Calculations on BaMg2TeS2 (No. 71) with GGA-PBEsol yield a V/N of 26 Å³ per atom. Calculations on Sr2Cu2ZnO2Se2 (I4/mmm) with PET-MAD-S 1.6+D3(BJ) (machine-learned potential) yield a V/N of 16 Å³ per atom. With GGA-PBEsol, we obtain for Y5Pd4In (No. 123) a V/N of 22 Å³ per atom. Calculations on MoRuGe4 (P21/m) with r²SCAN yield a V/N of 16 Å³ per atom. Calculations on SrIn2SnO6 (No. 148) with GGA-PBEsol yield a V/N of 15 Å³ per atom. Calculations on Sc2Pd8Zn2InGa3 (No. 71) with MACE-MPA-0 (machine-learned potential) (remark: doubtful: it relaxed to a cell whose proportions differ from the given one's by over 8%) yield a V/N of 16 Å³ per atom. Calculations on UCu2Ge2 (I4/mmm) with r²SCAN yield a V/N of 17 Å³ per atom. With PET-OMat-S (machine-learned potential), we obtain for inverse Heusler Fe2CoSi a V/N of 11 Å³ per atom. Calculations on RbClF (No. 139) with GGA-PBEsol yield a V/N of 24 Å³ per atom. With PET-OMat-S (machine-learned potential), we obtain for Ba2RhAgN (P4/mmm) a V/N of 26 Å³ per atom. Calculations on Cu2Au2In5Sn3 (No. 42) with GGA-PBEsol yield a V/N of 22 Å³ per atom. Calculations on V6GaPd (No. 200) with MACE-MPA-0 (machine-learned potential) yield a V/N of 14 Å³ per atom. With SevenNet-l3i5 (machine-learned potential), we obtain for Ce2CoNiN (No. 123) a V/N of 17 Å³ per atom. Calculations on Cs2CdGeO4 (I-4) with HSE yield a V/N of 20 Å³ per atom. Calculations on ErH3O3 (No. 176) with r²SCAN (remark: not the ground state) yield a V/N of 8 Å³ per atom. When it is measured, the volume is 8.50 Å³/atom (diffraction). With r²SCAN, we obtain for IrAg2CuAl4 (No. 156) a V/N of 16 Å³ per atom. With r²SCAN, we obtain for InGaAl4Sb4As2 (No. 8) a V/N of 28 Å³ per atom. With r2SCAN+D3(BJ), we obtain for Au2SnTiTe4 (Fmm2) a V/N of 32 Å³ per atom. Calculations on GaMg3 (No. 221) with BEEF-vdW yield a V/N of 21 Å³ per atom. With r2SCAN+D3(BJ), we obtain for AgBO2 (C2/c) a V/N of 12 Å³ per atom. Calculations on Ba2AgSbO6 (No. 87) with TM yield a V/N of 15 Å³ per atom. With HSE, we obtain for Zr4Fe2Pt2SbAs3 (No. 5) a V/N of 18 Å³ per atom. With rigid-ion Morse (force field), we obtain for SnGeSi2O8 (No. 6) a V/N of 9 Å³ per atom. With r²SCAN, we obtain for LuInSc2Tl4Se8 (No. 12) a V/N of 27 Å³ per atom.